DFT results

[PBEsol] CdZn5O6 (P3m1, no. 156): volume = 12.4 Å^3/atom
[PET-OMat-S (machine-learned potential)] Ti2NCl (P-6m2, no. 187): volume = 12.6 Å^3/atom
[MACE-MPA-0 (machine-learned potential)] Ru2PtNiGe4 (Pm, no. 6): volume = 15.2 Å^3/atom
[PBE] Mn6Ni16Si7 (Fm-3m): volume = 11.7 Å^3/atom [measured: volume = 11.96 Å³/atom (diffraction)]
[MACE-MPA-0 (machine-learned potential)] Ti2CO (R-3m), -1% biaxial strain in the (11-20) plane: volume = 10.0 Å^3/atom
[PBEsol] Cr3Si-type triniobium aluminide: volume = 17.0 Å^3/atom
[GFN1-xTB (tight binding)] Ga4PAs3 (R3m): volume = 23.6 Å^3/atom
[PBEsol] AlMn (Pm-3m): volume = 12.4 Å^3/atom
[PBE+U] Cu2CoCrO4 (C2/m, no. 12): volume = 10.4 Å^3/atom
[rVV10] carbon (C) (R-3m, no. 166), uniaxial strain ε = +1% along [11-20]: volume = 9.2 Å^3/atom [measured: unstrained C (Fd-3m): volume = 5.67 Å³/atom (diffraction)]
[PBE] ordered Sn0.6Si0.4 (R3m, no. 160): volume = 30.0 Å^3/atom
[rev-vdW-DF2] PbMgSSe (Pm), at 1 GPa: volume = 24.2 Å^3/atom
[PBEsol] ZrGeSi2O8 (C2/m, no. 12), biaxial ε∥ = +2.4%, (001) plane: volume = 9.6 Å^3/atom
[PET-OMAD-S (machine-learned potential)] Ga2Al2PAs3 (P-4m2, no. 115), biaxial ε∥ = +0.5%, (001) plane: volume = 22.3 Å^3/atom
[LDA] 3C-SiC (F-43m), -2.4% uniaxial strain along [001]: volume = 10.0 Å^3/atom [measured: unstrained SiC (F-43m): volume = 10.35 Å³/atom (diffraction)]
[CHGNet 0.3.0 (machine-learned potential)] rock-salt InN (Fm-3m): volume = 13.2 Å^3/atom [measured: InN (P63mc): volume = 15.39 Å³/atom (diffraction)]